Computed values

Al2Mg3Pd4 in P-3m1, trigonal by HSE → computed band gap 0.00 eV
GaPbV4 in P4/mmm, tetragonal by GGA-PBEsol → N(E) within ~0.2 eV of EF 0.665 states/eV per atom
AuO2Y in R-3m, rhombohedral by r²SCAN (remark: doubtful) → directionally averaged hole effective mass (harmonic mean) 0.561 m0
HISTi in R3m, rhombohedral by SevenNet-l3i5+D3(BJ) (machine-learned potential) → mean atomic volume 17.0 Å^3/atom
Ti4Nb5 in P-3m1 by HSE → computed band gap 0.00 eV
NiGe4 in P3121, +2% biaxial strain in the (0001) plane, other dimensions held by GGA-PBEsol → computed band gap 0.00 eV
Al3Cd2Rh in R-3m, rhombohedral, at 10 GPa by HSEsol → computed band gap 0.00 eV
GeNbRu in P-6m2, hexagonal by LDA → N(E) within ~0.2 eV of EF 0.492 states/eV per atom, average Fermi velocity 5.750 10⁵ m/s
C10HgMn2O10 in P-1, triclinic by r2SCAN+rVV10 → minimum optical phonon frequency ω_min at the Γ point (imaginary modes negative) 49.66 cm^-1
Cu4ReSeTe3 in Cm, monoclinic by GGA-PBEsol → N(E) within ~0.2 eV of EF 0.810 states/eV per atom
C6FI2N3O6 in C2, monoclinic by HSE06+D3 → computed band gap 3.14 eV
AuP3O8 in C2/m by r²SCAN → onset of the high-absorption region (α ≥ 10/μm) 5.946 eV, power reflection coefficient at 589 nm 6.960 %, 589 nm refractive index 1.717, k (589 nm) 0.000, 193 nm refractive index 2.035
AsIn2PS6 in Imm2, orthorhombic by SCAN → computed band gap 1.35 eV
GeRh4TiZn2 in P4/mmm, tetragonal, ordered P4/mmm structure with 100% unlike-atom pairs by r²SCAN → lattice constant a 4.214 Å, cell parameter along the c axis 6.124 Å, mass density 10.12 g/cm³, average nearest-neighbor distance ⟨dNN⟩ 2.592 Å
CsAgCdS2 in P2/c by r²SCAN → mean atomic volume 28.7 Å^3/atom
Ag12Bi3Sn in P4/mmm, tetragonal by r²SCAN → mean atomic volume 20.0 Å^3/atom
Co3Cu in P6_3/mmc, hexagonal by EAM (force field) → stiffness matrix element C44 59.51 GPa, Poisson's ratio (Voigt–Reuss–Hill average) 0.332, longitudinal sound velocity vl (polycrystalline) 5.419 km s⁻¹, transverse wave speed cT in a polycrystalline solid 2.718 km s⁻¹, Debye temperature from elastic constants 404.7 K
Nb3P2 in P4/mbm, tetragonal, in the Nb3B2 lattice by r²SCAN → average nearest-neighbor distance ⟨dNN⟩ 2.385 Å, average distance from the P site to the atoms in its nearest-neighbour shell 2.321 Å
GaGe3Rh4 in R3, rhombohedral, in the Fe4GaGe3 lattice by r²SCAN → N(E) within ~0.2 eV of EF 0.472 states/eV per atom
Al10MoPt2Ta2W in Fmm2, orthorhombic, at 5 GPa by PBEsol+DMFT → largest screened d-shell local moment in the paramagnetic phase 0.084 μB, largest instantaneous d-shell moment m_inst 1.697 μB, quasiparticle mass renormalisation 1.019
Ga7AlS8 in P3m1 by LDA → computed band gap 1.40 eV
dicobalt silicide in P-62m, hexagonal by r²SCAN → power reflection coefficient at 589 nm 54.21 %, 589 nm refractive index 2.839, k (589 nm) 3.172, 193 nm refractive index 2.207, k (193 nm) 1.965
Al2As5Ga3 in I-4m2, tetragonal, biaxial ε∥ = +2%, (001) plane by GGA-PBEsol → computed smallest direct gap 0.633 eV [expt.: Al0.40Ga0.60As (alloy, F-43m): band gap 1.92 eV (film, 296 K, band-edge photoluminescence peak energy, composition by AES)]
cobalt in P4_132, cubic, biaxial ε∥ = -1.2%, (001) plane by MACE-MPA-0 (machine-learned potential) → mean atomic volume 11.0 Å^3/atom [expt.: unstrained Co (Fm-3m): volume 11.17 Å³/atom (diffraction)]
Al2CuPd6 in Fmmm, orthorhombic by r2SCAN+rVV10 → mean atomic volume 13.9 Å^3/atom
BS in Fmm2 by vdW-DF3-opt1 → mean atomic volume 13.8 Å^3/atom
RhCoHgAl in F-43m by MACE-MPA-0 (machine-learned potential) (remark: without LO-TO splitting) → highest-frequency Γ mode without LO–TO splitting 227 cm^-1
MoMn3Te4 in P-43m by MACE-MPA-0 (machine-learned potential) (remark: without LO-TO splitting) → highest-frequency Γ mode without LO–TO splitting 184 cm^-1
hcp aluminum in P6_3/mmc, hexagonal by r²SCAN → lattice constant a 2.821 Å, cell parameter along the c axis 4.631 Å, mass density 2.808 g/cm³, average nearest-neighbor distance ⟨dNN⟩ 2.821 Å, minimum first-shell distance around Al 2.821 Å, longest Al bond length in the first coordination shell 2.831 Å [expt.: Al (Fm-3m): density 2707 kg/m³, or 2.707 g/cm³ (293 K)]
KLiPTl in R3m, rhombohedral by CAM-B3LYP → computed band gap 3.53 eV
In3Rh4Sc in Pmmm, orthorhombic, -3% strain applied along the [010] axis by GGA-PBEsol → N(E) within ~0.2 eV of EF 0.271 states/eV per atom, total energy per atom referenced to zero strain 6.793 meV/atom, uniaxial stress (+ tensile, − compressive) -4.354 GPa
Y4Pt3Ga in Pmm2 by HISS+SOC → computed band gap 0.00 eV